Simulation summary

HISS predicts that F6 Li1 V1(100) in #12 (11.3-Å-thick slab) has a calculated min. direct gap of 5.481 eV.

HISS predicts that the (101) surface of BaCaPb in P4/nmm (8.9 Å film) (remark: doubtful: the gap is so narrow that the bands may be crossed or inverted) has a calculated min. direct gap of 0.305 eV.

HISS+SOC gives InAl3P2Sb2 in P3m1 a calculated min. direct gap of 1.057 eV and a harmonic mean of the directional hole effective masses of 0.247 m0.

hybrid DFT (HSE06) gives the (010) surface of Ba2GeO2S2 in P21/m (12.2 Å film) a calculated min. direct gap of 4.384 eV.

HSE06+D3 predicts that C2 F1 K1 O6 Pb2 in #194 has a calculated min. direct gap of 4.774 eV and a harmonic mean of the directional hole effective masses of 0.936 m0. Experiment gives it a band gap of 3.9 eV (UV-vis absorption edge).

BEEF-vdW predicts that BaMgO2 in Pnma has a calculated min. direct gap of 3.542 eV.

hybrid DFT (HSE06) gives ordered PbSe$_{0.5}$Te$_{0.5}$(100) in #31 (11.4-Å-thick slab) a calculated min. direct gap of 1.233 eV. Experiment gives bulk PbSe0.5Te0.5 (alloy, Fm-3m) a band gap of 0.3 eV (300 K, optical gap).

HISS+SOC predicts that PoSbBr in P3m1 has a calculated min. direct gap of 0.239 eV.